{"formula": "Li3IrAl2", "sg": "P-3m1", "xc": "anisotropic Eliashberg theory in PBEsol", "critical temperature within the anisotropic Migdal–Eliashberg formalism [K]": 1.8}
{"formula": "Zr2CS MAX phase", "sg": "P63/mmc", "xc": "anisotropic Eliashberg theory in PBEsol", "critical temperature within the anisotropic Migdal–Eliashberg formalism [K]": 0.0}
{"formula": "Zr₂TiTaP₂", "sg": "Immm", "xc": "anisotropic Eliashberg theory in PBEsol", "critical temperature within the anisotropic Migdal–Eliashberg formalism [K]": 0.3}
{"formula": "ZrW₂", "sg": "Fd3̄m", "experiment": "superconducting temperature 2.16 K", "xc": "anisotropic Eliashberg theory in PBEsol", "critical temperature within the anisotropic Migdal–Eliashberg formalism [K]": 0.0}
{"formula": "ScTiAl6", "sg": "Fm-3m", "xc": "anisotropic Eliashberg theory in PBEsol", "critical temperature within the anisotropic Migdal–Eliashberg formalism [K]": 0.0}
{"formula": "ordered Sr₀.₅Ca₀.₅Hg₂", "sg": "P6/mmm", "xc": "anisotropic Eliashberg theory in PBEsol", "critical temperature within the anisotropic Migdal–Eliashberg formalism [K]": 0.8}
{"formula": "LaPtGa₃", "sg": "I4mm", "xc": "anisotropic Eliashberg theory in PBEsol", "critical temperature within the anisotropic Migdal–Eliashberg formalism [K]": 0.9}
{"formula": "RaSr", "sg": "Pm3̄m", "xc": "anisotropic Eliashberg theory in PBEsol", "critical temperature within the anisotropic Migdal–Eliashberg formalism [K]": 0.0}
{"formula": "Sc₂Rh₆C", "sg": "Fm3̄m", "xc": "anisotropic Eliashberg theory in PBEsol", "critical temperature within the anisotropic Migdal–Eliashberg formalism [K]": 0.0}
{"formula": "CaPtSi₃", "sg": "I4mm", "experiment": "superconducting temperature 2.3 K (from the heat capacity's onset, on a polycrystal with impurity phases)", "xc": "anisotropic Eliashberg theory in PBEsol", "critical temperature within the anisotropic Migdal–Eliashberg formalism [K]": 0.9}
{"formula": "BaMo₂P₂", "sg": "Immm", "xc": "anisotropic Eliashberg theory in PBEsol", "critical temperature within the anisotropic Migdal–Eliashberg formalism [K]": 0.0}
{"formula": "BaAuInSb", "sg": "Cmcm", "xc": "anisotropic Eliashberg theory in PBEsol", "critical temperature within the anisotropic Migdal–Eliashberg formalism [K]": 2.5}
{"formula": "ordered Ta₀.₅Nb₀.₅", "sg": "Pm3̄m", "xc": "anisotropic Eliashberg theory in PBEsol", "critical temperature within the anisotropic Migdal–Eliashberg formalism [K]": 10.9}
{"formula": "CaCuH₃", "sg": "Pm3̄m", "xc": "anisotropic Eliashberg theory in PBEsol", "critical temperature within the anisotropic Migdal–Eliashberg formalism [K]": 0.0}
{"formula": "RaSr₂Ca", "sg": "Fm3̄m", "xc": "anisotropic Eliashberg theory in PBEsol", "critical temperature within the anisotropic Migdal–Eliashberg formalism [K]": 0.0}
{"formula": "Ti₃HgC", "sg": "Pm3̄m", "xc": "anisotropic Eliashberg theory in PBEsol", "critical temperature within the anisotropic Migdal–Eliashberg formalism [K]": 0.0}
{"formula": "LuAgPb", "sg": "F4̄3m", "xc": "anisotropic Eliashberg theory in PBEsol", "critical temperature within the anisotropic Migdal–Eliashberg formalism [K]": 0.0}
{"formula": "YMg₂", "sg": "Fd3̄m", "xc": "anisotropic Eliashberg theory in PBEsol", "critical temperature within the anisotropic Migdal–Eliashberg formalism [K]": 1.0}
{"formula": "HfTc₂Al", "sg": "Fm3̄m", "xc": "anisotropic Eliashberg theory in PBEsol", "critical temperature within the anisotropic Migdal–Eliashberg formalism [K]": 6.8}
{"formula": "YbCuSb2", "sg": "P4/nmm", "xc": "anisotropic Eliashberg theory in PBEsol", "critical temperature within the anisotropic Migdal–Eliashberg formalism [K]": 0.0}
{"formula": "ThPt₂Be₂", "sg": "I4/mmm", "xc": "anisotropic Eliashberg theory in PBEsol", "critical temperature within the anisotropic Migdal–Eliashberg formalism [K]": 0.4}
{"formula": "LaCoIn₅", "sg": "P4/mmm", "xc": "anisotropic Eliashberg theory in PBEsol", "critical temperature within the anisotropic Migdal–Eliashberg formalism [K]": 0.0}
{"formula": "Zr₄CuGe", "sg": "I422", "xc": "anisotropic Eliashberg theory in PBEsol", "critical temperature within the anisotropic Migdal–Eliashberg formalism [K]": 4.1}
{"formula": "RaAg₂", "sg": "Fd3̄m", "xc": "anisotropic Eliashberg theory in PBEsol", "critical temperature within the anisotropic Migdal–Eliashberg formalism [K]": 0.0}
{"formula": "NbRh", "sg": "P4/mmm", "experiment": "superconducting temperature 3.76 K (L1_0)", "xc": "anisotropic Eliashberg theory in PBEsol", "critical temperature within the anisotropic Migdal–Eliashberg formalism [K]": 5.8}
{"formula": "MoP", "sg": "P6̄m2", "xc": "anisotropic Eliashberg theory in PBEsol", "critical temperature within the anisotropic Migdal–Eliashberg formalism [K]": 0.0}
{"formula": "YScIr₂", "sg": "P4/mmm", "xc": "anisotropic Eliashberg theory in PBEsol", "critical temperature within the anisotropic Migdal–Eliashberg formalism [K]": 0.0}
{"formula": "KRh6Sb4", "sg": "P-6m2", "xc": "anisotropic Eliashberg theory in PBEsol", "critical temperature within the anisotropic Migdal–Eliashberg formalism [K]": 0.1}
{"formula": "YPt₅Al₂", "sg": "I4/mmm", "xc": "anisotropic Eliashberg theory in PBEsol", "critical temperature within the anisotropic Migdal–Eliashberg formalism [K]": 0.0}
{"formula": "CuSb₃", "sg": "R3̄m", "xc": "anisotropic Eliashberg theory in PBEsol", "critical temperature within the anisotropic Migdal–Eliashberg formalism [K]": 4.0}
{"formula": "rock-salt TaC", "sg": "Fm-3m", "experiment": "superconducting temperature 10.3 K", "xc": "anisotropic Eliashberg theory in PBEsol", "critical temperature within the anisotropic Migdal–Eliashberg formalism [K]": 7.8}
{"formula": "LiScRuGe", "sg": "F4̄3m", "xc": "anisotropic Eliashberg theory in PBEsol", "critical temperature within the anisotropic Migdal–Eliashberg formalism [K]": 3.6}